Calculated properties

Compound; Symmetry; System; Method; Remark; Result; experiment
defect chalcopyrite mercury thiogallate; -; -; DD-r²SCANH with spin-orbit coupling; -; DD-r2SCANH minimum direct gap minus fundamental gap 0.00 eV; -
GaP with 1.5×10¹³ cm⁻³ Mg at +0.5% strain; -; -; effective-mass theory with HSE06 parameters and dopant level; -; binding energy E_b 44.6 meV; -
Li2PtAl; F-43m; -; PBE; -; E_f -0.70 eV per atom; -
tetragonal InPt2Lu5; I4/mcm, No. 140; -; r2SCAN; -; "largest site-resolved magnetic moment 0.03 μ_B; magnetization 0.02 T; absolute value of the spin polarization at E_F 6 %"; -
threefold-coordinated oxygen vacancy in ZrO2 at Δμ(O) = −2 eV; -; -; our DFT code (r²SCAN, Freysoldt); -; "thermal ionization energy of the first trapped electron 1.33 eV; E_rel (first electron) 1.03 eV; first-electron optical trap depth 2.36 eV; effective correlation energy U_eff 0.545 eV; E_B 0.000 eV"; -
GaSb, doped with 10^19.35 cm⁻³ Zn, grown at 700 °C with anion share 0.5 and 10^−1 bar of hydrogen, annealed at 700 °C; -; -; VASP (PBEsol with hybrid band edges); in holes, at the solubility limit; log10 doping limit (cm⁻³) 20.33; -
lithium-doped SnS with a dopant concentration of 10^19 cm⁻³, annealed at 275 °C after growth at 400 °C, an anion share of 1 and a hydrogen partial pressure of 10^−2.5 bar; -; -; HSE (33% exact exchange) defect energies in mass action; hydrogen from H2 or its compound with the anion, whichever gives it the lower chemical potential; "common logarithm of the number of holes per cubic centimeter 19.04; decimal logarithm of the compensation charge density in cm⁻³ 13.19; common logarithm of the solubility per cubic centimeter 19.68; thermodynamic supersaturation -0.191 eV"; -
LaZrAs; I4/mmm; -; r2SCAN; -; "ρ 6.77 g/cc; energy above the convex hull of competing phases 93 meV per atom; cohesion energy 5.30 eV per atom; density of states at the Fermi energy 0.55 per eV per atom"; -
monoclinic CaBaLi2H6; Cm, No. 8; -; HSE06; -; calculated minimum direct band gap 3.08 eV; -
Cu4ZrS4; P-43m; -; r²SCAN+rVV10; -; calculated band gap E_g 1.83 eV; -
HF in the presence of O=C(O)C(Cl)(Cl)Cl at 6000 Pa and 250 °C; -; -; B3LYP-D3(BJ); the pressure is the additive's, beside 1,000 Pa of HF; "additive-assisted transition-state energy on nitride -0.45 eV; additive-assisted transition-state energy on oxide 0.22 eV"; -
tetragonal LuLaSi; I4/mmm, No. 139; -; r²SCAN+rVV10; -; "largest site-resolved magnetic moment 0.27 μ_B; magnetization 0.13 T; absolute value of the spin polarization at E_F 36 %"; -
ilmenite-type calcium stannate; -; -; r²SCAN+rVV10; -; electron effective mass m* 0.39 m_0; -
tetragonal YNaPo2; I41/amd, No. 141; -; r²SCAN+rVV10; -; total magnetic moment per atom 0.00 μB per atom; -
tetragonal Th3SbO5; P4/nmm, No. 129; -; r²SCAN+rVV10; -; volume 16.7 Å^3/atom; -
rhombohedral nickel selenide; R-3m, No. 166; -; the learned potential PET-OMATPES, at its own relaxed structure and not DFT's; -; "volume after relaxation with a machine learning potential 16.91 Å^3/atom; MLFF-predicted E_form after MLFF relaxation -0.210 eV per atom; ΔE_MLIP vs. competing phases (all phases MLIP-relaxed) 119 meV per atom"; "NiSe (P63/mmc): volume = 15.51 Å³/atom (diffraction); NiSe (phase not stated): formation enthalpy = -14.1 kcal/mol (298 K)"
tetragonal bismuth arsenate; I41/amd, No. 141; -; r2SCAN; -; E_f -1.41 eV per atom; BiAsO4 (phase not stated): formation enthalpy = -1.3736 eV/atom (298.15 K)
magnesium-doped Ga2O3 with a dopant concentration of 10^15.6 cm⁻³, annealed at 700 °C after growth at 700 °C, an anion share of 1 and a hydrogen partial pressure of 10^0 bar; -; -; our DFT code (r²SCAN); hydrogen from H2 or its compound with the anion, whichever gives it the lower chemical potential; acceptor transition level relative to the VBM 0.385 eV; -
hexagonal Hg5Pd3Cs; P6/mmm, No. 191; -; r2SCAN; -; volume 23.9 Å^3/atom; -
AlGaIn2Sb4 subjected to a strain of −2%; -; -; golden rule on k·p from HSE with spin-orbit coupling, exact exchange interpolated by composition; -; bimolecular radiative recombination coefficient B 2.21 10⁻¹⁰ cm³/s; -
Ba6PdPt2Te; C2/m; (001) surface; r²SCAN+rVV10; -; surface formation energy 0.38 J/m²; -
SiC: 4H-SiC with 1 N added, and 1 C and 1 Si removed, in charge state −1, structure 847cdf; -; -; our DFT code (PBEsol); -; energy change from the start -1.80 eV; -
CrGa4; Im-3m; -; r²SCAN+rVV10; -; total magnetic moment per atom 0.00 μB per atom; -
cubic rhenium sulfide selenide; F-43m, No. 216; H interstitial (H_i); the study of a defect (r²SCAN+rVV10, against HSE06's band edges); -; defect formation energy E_f (E_F at midgap, most favorable chemical potentials) 2.26 eV; -
Ba2Pd3Tl; R-3m; (11-20) surface; r2SCAN; -; surface formation energy 0.40 J/m²; -
rhombohedral AlNi3Pu2; R-3m, No. 166; -; r2SCAN; -; total magnetic moment per atom 0.00 μB per atom; -
tetragonal Al2RaGe2; P4/nmm, No. 129; -; r2SCAN; -; "ρ 5.89 g/cc; energy above the convex hull of competing phases 146 meV per atom; cohesion energy 3.57 eV per atom; density of states at the Fermi energy 0.34 per eV per atom"; -
LiNbO3-type magnesium metastannate; -; -; r²SCAN+rVV10; -; "ρ 5.75 g/cc; energy above the convex hull of competing phases 0 meV per atom; cohesion energy 5.15 eV per atom"; -
AgCdSb2O7; P-4m2; neutral O vacancy; r2SCAN; -; net magnetic moment of the vacancy supercell relative to the pristine supercell 0.01 μ_B; -
monoclinic Cs6LaScAs4O16; C2/m, No. 12; -; r2SCAN; -; E_f -2.17 eV per atom; -
cubic Hg7P4Cl6; Pa-3, No. 205; -; r²SCAN+rVV10; -; "ρ 6.89 g/cc; energy above the convex hull of competing phases -1 meV per atom; cohesion energy 2.17 eV per atom"; -
LiTl2CoCl6; Fm-3m; -; r²SCAN+rVV10; -; "ρ 5.17 g/cc; energy above the convex hull of competing phases 42 meV per atom; cohesion energy 3.20 eV per atom"; -